compound; space group; system; theory; remark; result; measured
CrS2; Fd-3m; started as Fd-3m; rev-vdW-DF2; -; "crystallographic density Dx 3.726 g/cc; mean NN distance 2.339 Å; lattice parameter a 9.390 Å; shortest interatomic distance involving Cr 2.339 Å"; -
PbGe; I-4m2; -; PET-MAD-S 1.6 (machine-learned potential); -; formation energy per atom 0.34 eV per atom; -
wurtzite InN; P63mc; -; r²SCAN; without LO-TO splitting; highest-frequency Γ mode without LO–TO splitting 571 cm-1; InN (F-43m): highest zone-centre phonon 457 cm⁻¹ (film, Raman scattering)
Sc3GaO6; R32; R32 order with 50% unlike pairs; PBE; -; "crystallographic density Dx 4.333 g/cc; mean NN distance 2.044 Å; lattice parameter a 5.297 Å; c 28.45 Å"; -
Sc3Al2GaN6; Pmm2; -; r²SCAN; -; formation energy per atom -1.54 eV per atom; -
Ti4PdPt3Sn4 intermetallic; P-43m, no. 215; -; LDA; -; hole eff. mass (directional harmonic avg.) 0.782 m₀; -
TiF4; I4/mmm; -; PBE0; -; theoretical band gap 5.81 eV; -
TiHfCN; P4/mmm, no. 123; +2.25% (001) biaxial strain; WC; -; theoretical band gap 0.00 eV; -
Ni2InBi intermetallic; P4mm, no. 99; -; r²SCAN; -; "density of states within about 0.2 eV of the Fermi energy 0.422 states/eV per atom; mean Fermi velocity ⟨vF⟩ 5.303 10⁵ m/s"; -
B5N2P3; Imm2, no. 44; -; PBE; -; V/N 9.3 Å^3/atom; -
strontium scandium niobium oxide Sr2ScNbO6; I4/m, no. 87; uniaxial strain ε = +3% along [100]; r2SCANh; -; theoretical band gap 4.20 eV; -
hexagonal Fe2P; -; moments aligned ferromagnetically; PBEsol; -; "lattice parameter a 5.715 Å; c 3.404 Å; crystallographic density Dx 7.381 g/cc; mean NN distance 2.229 Å"; "Fe2P (Fe2P type, P-62m): a = 5.865, c = 3.456 Å; Fe2P (hexagonal, P-62m): density 6.8 g/cm³ (298 K)"
SnGe2Si3N8; Pm, no. 6; -; PBEsol; -; hole eff. mass (directional harmonic avg.) 1.323 m₀; -
Al2NP; P-6m2, no. 187; -; PBE+D3(BJ); doubtful; hole eff. mass (directional harmonic avg.) 1.208 m₀; -
KRbAu2 intermetallic; Fm-3m, no. 225; -0.8% (001) biaxial strain; MACE-MPA-0 (machine-learned potential); -; lowest zone-centre optic mode frequency (negative when imaginary) 23.66 cm-1; -
scandium indium nitride Sc5In2N7; Immm, no. 71; uniaxial strain ε = -0.8% along [100]; PET-OMAD-S (machine-learned potential); -; "energy difference ΔE with respect to the unstrained lattice 0.823 meV/atom; tension-positive uniaxial stress -2.844 GPa"; -
CsKGe2Cl6; P4/mmm; -; PBEsol; -; electron effective mass m* 0.12 m₀; -
Co2NiAl6 intermetallic; P-3m1, no. 164; -; PBEsol; -; V/N 14.8 Å^3/atom; -
LiScNi2O4; P4/mmm; -; PBE; -; formation energy per atom -1.72 eV per atom; -
silver antimonide Ag3Sb; Pmm2, no. 25; applied [001]–[010] shear of +4.5%; LDA; -; "density of states within about 0.2 eV of the Fermi energy 0.290 states/eV per atom; mean Fermi velocity ⟨vF⟩ 9.430 10⁵ m/s; energy difference ΔE with respect to the unstrained lattice 3.740 meV/atom; shearing stress 1.420 GPa"; -
hafnium titanium zirconium oxide HfTiZr2O8; I-42m, no. 121; +0.75% (001) biaxial strain; GW (G0W0@PBE); -; theoretical band gap 5.33 eV; -
NaHg3 intermetallic; Pm-3m, no. 221; -; PBEsol; -; lowest zone-centre optic mode frequency (negative when imaginary) 41.79 cm-1; -
strontium aluminum zirconium oxide SrAl2ZrO6; R32, no. 155; at p = 3 GPa; PET-MAD-S 1.6 (machine-learned potential); -; V/N 10.1 Å^3/atom; -
Mg2Hg3SeTe4; Imm2, no. 44; -; PBEsol; -; V/N 32.9 Å^3/atom; -
In2SeS; -; 2D sheet; HSE06; doubtful; electron affinity χ 3.90 eV; -
α-GaN; -; at p = 5 GPa; SevenNet-0 (machine-learned potential); -; V/N 11.4 Å^3/atom; GaN (P63mc) at ambient pressure: volume 11.52 Å³/atom (diffraction)
magnesium telluride MgTe; Fm-3m, no. 225; -; PBEsol; -; total (electronic + ionic) dielectric constant 22.3; MgTe (β, wurtzite, P63mc): static permittivity 6.1
NaGaSe2; -; sheet; LDA (VWN); -; theoretical band gap 0.00 eV; -
strontium tin titanium oxide SrSnTi2O6; P4/mmm, no. 123; -; PBE+U; doubtful; electron effective mass m* 0.68 m₀; -
tin magnesium oxide SnMgO2; P4mm, no. 99; at p = 6 GPa; r2SCAN+D3(BJ); -; relative change in volume ΔV/V0 -15.15 %; -
W3MoS4Te4; P3m1; +2% biaxial strain in the (0001) plane, other dimensions held; rev-vdW-DF2; -; mean in-plane normal stress in the tension-positive convention 3.889 GPa; -
SiO2; C2, no. 5; -; rSCAN; -; theoretical band gap 6.51 eV; SiO2 (amorphous, fused silica): band gap 9.0 eV (298 K)